Q: What does DFT (r2SCAN) give for Ni5Pd (Cmmm)?
A: The CIE L* is 88, the CIELAB red-green coordinate a* is -3, the b* value is 6 and the chroma C* is 7.

When RbCaF3 (Pm-3m) is measured, the band gap is 10.9 eV.
Q: What does hybrid DFT (HSE06) give for cubic perovskite rubidium calcium fluoride?
A: The calculated E_gap is 8.68 eV.